First-principles data

We ran DFT-PBEsol on AuSr2As (space group R3m) (remark: without LO-TO splitting) and found that its highest-frequency Γ mode without LO–TO splitting is 155 cm⁻¹.
We ran DFT-PBEsol on GeSiN2O (space group Cm) (remark: without LO-TO splitting) and found that its highest-frequency Γ mode without LO–TO splitting is 975 cm⁻¹.
We ran PET-OMAD-S (machine-learned potential) on AlInSrGe2 (space group P3m1) (remark: without LO-TO splitting) and found that its highest-frequency Γ mode without LO–TO splitting is 254 cm⁻¹.
We ran DFT-PBEsol on Al8Pt3Hg (space group Pm-3m) (remark: without LO-TO splitting) and found that its highest-frequency Γ mode without LO–TO splitting is 332 cm⁻¹.
We ran DFT-r2SCAN on Ge4Si3C (space group P3m1) (remark: without LO-TO splitting) and found that its highest-frequency Γ mode without LO–TO splitting is 629 cm⁻¹.
When Nb2P3 (space group P-6m2) is calculated with MACE-MPA-0 (machine-learned potential) (remark: without LO-TO splitting), the highest-frequency Γ mode without LO–TO splitting is 478 cm⁻¹.
When wurtzite BN ([11-20], [1-100] shear strain component = +0.75%) is calculated with PET-OMat-S (machine-learned potential) (remark: without LO-TO splitting), the highest-frequency Γ mode without LO–TO splitting is 1113 cm⁻¹. In experiments on unstrained BN (hexagonal, AA' stacking, P63/mmc), the highest zone-centre phonon is 1366 cm⁻¹ (Raman spectroscopy).
We ran DFT-PBEsol on Lu2BaO3 (space group P-3m1) (remark: without LO-TO splitting) and found that its highest-frequency Γ mode without LO–TO splitting is 403 cm⁻¹.
We ran PET-OMat-S (machine-learned potential) on V5Ge (space group Cmmm) (using the V5Sn cell parameters) (remark: without LO-TO splitting) and found that its highest-frequency Γ mode without LO–TO splitting is 258 cm⁻¹.
We ran DFT-HSE06 on RhAgSe2 (space group R-3m) (remark: without LO-TO splitting) and found that its highest-frequency Γ mode without LO–TO splitting is 245 cm⁻¹.
When CaGe3S4 (space group Pm) is calculated with r2SCAN+rVV10 (remark: doubtful: this method may have relaxed the cell to another structure than the given one; without LO-TO splitting), the highest-frequency Γ mode without LO–TO splitting is 350 cm⁻¹.
We ran DFT-PBEsol on NiAs-type ScTe (space group P63/mmc) (+3% uniaxial strain along [11-20], other dimensions held) (remark: without LO-TO splitting) and found that its highest-frequency Γ mode without LO–TO splitting is 217 cm⁻¹.
We ran DFT-PBEsol on Ga2Ir2Sc (space group I4/mmm) (remark: without LO-TO splitting) and found that its highest-frequency Γ mode without LO–TO splitting is 307 cm⁻¹.
We ran DFT-r2SCAN on LaCoIrGe2 (space group I-4m2) (remark: without LO-TO splitting) and found that its highest-frequency Γ mode without LO–TO splitting is 264 cm⁻¹.
When PbAgP (space group R3m) is calculated with PET-OMat-S+D3(BJ) (machine-learned potential) (remark: without LO-TO splitting), the highest-frequency Γ mode without LO–TO splitting is 368 cm⁻¹.
When GaInTe3 (space group Cmc2_1) (ε_[100] = +3%, uniaxial) is calculated with HSE06+D3(BJ) (remark: without LO-TO splitting), the highest-frequency Γ mode without LO–TO splitting is 243 cm⁻¹.